Simulation summary

We ran r2SCAN, of the electrons alone, at long wavelengths on CaGeO3 (P-1) and found that its double refraction is 0.037 and its optical refractive index is 1.762. When Ruddlesden-Popper Ba2SnO4 is calculated with r2SCANh, of the electrons alone, at long wavelengths, the double refraction is 0.024 and the optical refractive index is 1.956. We ran HSEsol, of the electrons alone, at long wavelengths on Cs5Te3 (I4/m) and found that its double refraction is 0.082 and its optical refractive index is 2.039. When LaBi3Te6 (P21/m) is calculated with r2SCAN, of the electrons alone, at long wavelengths, the double refraction is 0.339 and the optical refractive index is 3.911. We ran HSE06, on the structure from r2SCAN+U, of the electrons alone, at long wavelengths on CaLaFeMoO6 (Pc) and found that its double refraction is 0.163 and its optical refractive index is 2.576. We ran r2SCAN0, of the electrons alone, at long wavelengths on SrTaF7 (P21/m) and found that its double refraction is 0.022 and its optical refractive index is 1.504. We ran r2SCAN, of the electrons alone, at long wavelengths on AgReO4 (I41/a) and found that its double refraction is 0.006 and its optical refractive index is 2.069. When MgCO3 (R-3c) is measured, the size of the birefringence is 0.202 (magnesite, single crystal, at 589 nm) and the refractive index is 1.634 (calcite type, geometric mean of ordinary (twice) and extraordinary indices). When magnesite (MgCO3) (R-3c) is calculated with r2SCAN, of the electrons alone, at long wavelengths, the double refraction is 0.177 and the optical refractive index is 1.632. We ran HSE06, of the electrons alone, at long wavelengths on Si(CN2)2 (Pn-3m) and found that its double refraction is 0.000 and its optical refractive index is 1.557. When ordered ZnSiAs0.5P1.5 (C2) is calculated with HSEsol, of the electrons alone, at long wavelengths, the double refraction is 0.012 and the optical refractive index is 3.053. We ran HSE06, on the structure from r2SCAN+U, of the electrons alone, at long wavelengths on Ni2V2O7 (P21/c) and found that its double refraction is 0.124 and its optical refractive index is 2.110. We ran r2SCAN, of the electrons alone, at long wavelengths on Th3AsN3 (R-3) and found that its double refraction is 0.070 and its optical refractive index is 2.984. We ran r2SCAN, of the electrons alone, at long wavelengths on Cu2ZnSiS4 (Pmn21) and found that its double refraction is 0.095 and its optical refractive index is 2.587. We ran r2SCAN, of the electrons alone, at long wavelengths on SrGa2S4 (Cccm) and found that its double refraction is 0.234 and its optical refractive index is 2.183. When P2Te3O11 (P21/c) is calculated with r2SCANh, of the electrons alone, at long wavelengths, the double refraction is 0.109 and the optical refractive index is 1.891. In experiments on TeO2 (P41212), the size of the birefringence is 0.16 (paratellurite, single crystal, at 589 nm) and the refractive index is 2.35. We ran HSE06, of the electrons alone, at long wavelengths on α-TeO2 (P41212) and found that its double refraction is 0.119 and its optical refractive index is 2.131. We ran r2SCAN, of the electrons alone, at long wavelengths on CaLu2O4 (Pnma) and found that its double refraction is 0.060 and its optical refractive index is 1.998. In the lab, NiFe2O4 (trevorite, Fd-3m) shows a refractive index of 2.3 (at 589 nm). We ran HSE06, on the structure from r2SCAN+U, of the electrons alone, at long wavelengths on inverse spinel NiFe2O4 (Imma) and found that its double refraction is 0.064 and its optical refractive index is 2.311. When ordered Mg0.5Hg0.5Se (Pmn21) is calculated with r2SCANh, of the electrons alone, at long wavelengths, the double refraction is 0.100 and the optical refractive index is 2.509. When MgZrO3 (R3c) is calculated with HSE06, of the electrons alone, at long wavelengths, the double refraction is 0.031 and the optical refractive index is 1.952. In the lab, Na3TiF6 (P21/c) shows a refractive index of 1.382 (powder, at 589 nm, least principal value, optical microscopy). We ran HSE06, on the structure from r2SCAN+U, of the electrons alone, at long wavelengths on Na3TiF6 (P21/c) and found that its double refraction is 0.007 and its optical refractive index is 1.400. In the lab, SrAl2O4 (P21) shows a refractive index of 1.649 (at 589 nm, least principal value). When SrAl2O4 (C2) is calculated with r2SCAN, of the electrons alone, at long wavelengths, the double refraction is 0.021 and the optical refractive index is 1.662. We ran HSE06+D3, of the electrons alone, at long wavelengths on La3Ga5O12 (Ia-3d) and found that its double refraction is 0.000 and its optical refractive index is 1.943. When In2TiO5 (Pnma) is calculated with r2SCAN, of the electrons alone, at long wavelengths, the double refraction is 0.127 and the optical refractive index is 2.229. We ran HSE06+D3, of the electrons alone, at long wavelengths on PtS2 (P-3m1) and found that its double refraction is 1.069 and its optical refractive index is 4.072. When BiZn2VO6 (Pnma) is calculated with r2SCAN, of the electrons alone, at long wavelengths, the double refraction is 0.179 and the optical refractive index is 2.112. When Ca3VO6 (Cmc21) is calculated with HSE06, on the structure from r2SCAN, of the electrons alone, at long wavelengths, the double refraction is 1.527 and the optical refractive index is 2.382. We ran r2SCANh, of the electrons alone, at long wavelengths on ordered ZnSn0.5Ge0.5P2 (I-4) and found that its double refraction is 0.022 and its optical refractive index is 3.122. We ran r2SCAN, of the electrons alone, at long wavelengths on ordered LaGa0.5Al0.5O3 (R-3) and found that its double refraction is 0.034 and its optical refractive index is 2.117. We ran HSEsol, of the electrons alone, at long wavelengths on ordered CuGaTe1.5S0.5 (C2) and found that its double refraction is 0.029 and its optical refractive index is 2.991. We ran HSEsol, of the electrons alone, at long wavelengths on ordered ZnTe0.25Se0.75 (R3m) and found that its double refraction is 0.011 and its optical refractive index is 2.555. We ran r2SCAN0, of the electrons alone, at long wavelengths on takedaite (Ca3(BO3)2) and found that its double refraction is 0.097 and its optical refractive index is 1.676.